* dicalcium cuprate (Immm): HSE06+D3 θ_D 605 K; vs measured: Debye temperature 521 K (single crystal, calorimetric, heat capacity)
* rhodochrosite (MnCO3) (R-3c): hybrid DFT (HSE06) theoretical electronic band gap 5.48 eV
* γ-Ge3N4 (Fd-3m): DFT (r2SCAN) binding energy per atom relative to free atoms 4.46 eV atom⁻¹
* CaZn2 (Imma): DFT (LDA) ΔE_f -0.32 eV atom⁻¹; vs measured: formation enthalpy -22.5 kcal/mol (298 K)